DFT-LDA predicts that a (100)-oriented Fe4Co surface [C2/m] (3.5 Å thin film) (remark: doubtful: it includes the strain energy of another functional's geometry) has a surface energy γ of 4.0 J m-2.
LAK predicts that CaMgTe2 [P3m1] has an electron effective mass m* of 0.24 m_e.
SevenNet-l3i5 (machine-learned potential) gives GaAl2B2N5 [Cm] a B0 of 228 GPa.
DFT (PBEsol) predicts that a (0001)-oriented beta-Si3N4 surface (4.4 Å thin film) has an electron affinity of 4.6 eV. Measurements on Si3N4 (amorphous) find an electron affinity of 2 eV.
DFT (r2SCAN) predicts that a (010)-oriented YNbO4 surface [Imm2] (6.6 Å thin film) has an electron affinity of 2.3 eV.
DFT (PBEsol) predicts that Mg6SeTe5 [P-3m1] has a volume of 25 Å³/atom.
DFT (r2SCAN) gives a neutral vacant N site (Va_N) in ordered Ta0.5Nb0.5N [P-6m2] (calculated in a cell of 48 atoms) an average outward relaxation of the first-neighbor shell around the defect of -0.005 Å and a maximum displacement of a host atom from its unrelaxed position of 0.047 Å.
PET-OMat-S (machine-learned potential) predicts that a (001)-oriented Zn surface [Fm-3m] (5.8 Å thin film) has a surface energy γ of 0.8 J m-2. As measured, Zn (phase not stated) has a mean surface energy of 0.868 J/m² (at melting point, in argon, zero creep).
PW91 gives a (101) film of Al2Cu (about 10 Å thick, with Pt for the outermost Cu) (remark: doubtful) a near-Fermi-level density of states (DOS, window half-width ≈ 0.2 eV) of 0.359 states/eV per atom.
DFT (PBEsol) predicts that Ge replacing P (Ge_P) in Li2GaPTe [P4/mmm] (1/5 substitution) has an a of 3.582 Å, a lattice parameter c of 7.825 Å, an average of the 6 shortest interatomic distances from the doping site of 2.562 Å and a relative change in mean atomic volume of 2.449 %.
HSE06@PBE predicts that N substituting for O (site 4 of 4) in SnSi3O8 [P2/m] (6.25% N) has a calculated E_LUMO − E_HOMO of 2.056 eV, a M_tot per cell of 1 Bohr magnetons and a largest atomic spin magnetic moment of 0.278 Bohr magnetons.
DFT (r2SCAN) predicts that Nb replacing vanadium (Nb_V) in cubic V3Si (1/24 substitution) has a near-Fermi-level density of states (DOS, window half-width ≈ 0.4 eV) of 1.138 states/eV per atom.
DFT (PBEsol) gives the (010) surface of TaWMoP3 [Amm2] (9.7 Å film) a surface energy γ of 2.7 J m-2.
DFT (PBEsol) predicts that Pb2HfSnO6 [P4mm] has an a of 4.105 Å, a lattice parameter c of 8.235 Å, a density ρ of 9.662 g/cc, an average nearest-neighbor distance ⟨dNN⟩ of 2.138 Å and an average bond length from Hf to its 6 closest atoms of 2.065 Å.
PBE+D3(BJ) gives stannite-type Cu2ZnSnS4 a calculated maximum gap around the Fermi energy of 0.453 eV and a calculated E_LUMO − E_HOMO of 0.000 eV.
DFT-LDA gives a (100)-oriented rocksalt GeTe surface (6.0 Å thin film) an ionization energy of 4.3 eV.
DFT-LDA predicts that the (001) surface plane of argutite (GeO2) (7.2 Å thin film) has an electron affinity of 6.6 eV.
DFT (PBEsol) predicts that Si replacing Sb (Si_Sb) (site 3 of 4) in a sheet of Sb6SSe4Te4 (x_Si = 5.56%) has a M_tot per cell of 0.989 Bohr magnetons and a largest atomic spin magnetic moment of 0.138 Bohr magnetons.
DFT (PBE) gives a neutral vacant Ti site (Va_Ti) in a sheet of Zr2TiSe6 (36-atom cell, μi = μi(pure element)) (remark: doubtful) a defect formation energy of 6.1 eV.
DFT (PBE) gives Fe2CoNi [Cmcm] a net spin moment of 2.0 μB per atom.
vdW-DF predicts that ZnSnTe2 [P4/mmm] has a volume of 31 Å³/atom.
PET-OMat-S (machine-learned potential) predicts that a (001)-oriented Fe2As surface [P4/nmm] (5.8 Å thin film) has a surface energy γ of 0.7 J m-2.
DFT (PBE) predicts that wurtzite CdTe [P63mc] has an a of 4.676 Å and a lattice parameter c of 7.665 Å. When CdTe (P63mc) is measured, a = 4.57, c = 7.47 Å.
DFT (PBEsol) predicts that a (11-20)-oriented Sc2Ni2SnTe surface [R3m] (8.6 Å thin film) has an average nearest-neighbor distance ⟨dNN⟩ of 2.523 Å, a film thickness measured between the outermost atomic centers of 6.785 Å and a shortest interatomic distance of 2.429 Å.
DFT (PBEsol) gives a (010)-oriented CGeSi4 surface [Imm2] (5.4 Å thin film) a calculated E_gap of 0.0 eV.
DFT (r2SCAN) gives Ba2F2BrI [P4mm] a volume of 28 Å³/atom.
hybrid DFT (HSE06) predicts that a (101)-oriented TeO2 surface [P43212] (8.1 Å thin film) has a calculated lowest direct band-gap energy E_dir of 3.466 eV. Measurements on bulk TeO2 (alpha-TeO2 (paratellurite), P41212) find a smallest direct gap of 3.79 eV (powder, diffuse reflectance spectroscopy).
DFT (r2SCAN) gives a (101)-oriented CaCo2As2 surface [I4/mmm] (11.0 Å thin film) (remark: doubtful: it includes the strain energy of another functional's geometry) a surface energy γ of 1.2 J m-2.
DFT (r2SCAN) gives ScTaRu2Si2 [Pmn21] a formation energy from the elements of -0.8 eV atom⁻¹.
DFT (PBEsol) gives As replacing N (As_N) in InN (1/18 substitution) an a of 3.575 Å, a lattice parameter c of 5.795 Å, an average of the 4 shortest interatomic distances from the doping site of 2.496 Å and a relative change in mean atomic volume of 3.443 %.
PET-OMAD-S (machine-learned potential) gives In4Ga2Al3Sb3As6 [Cm] a formation energy from the elements of -0.2 eV atom⁻¹.
DFT (PBEsol) predicts that a neutral vacant Ni site (Va_Ni) in CoPtNi [P3m1] (27-atom cell, μi = μi(pure element)) has a defect formation energy of 1.7 eV.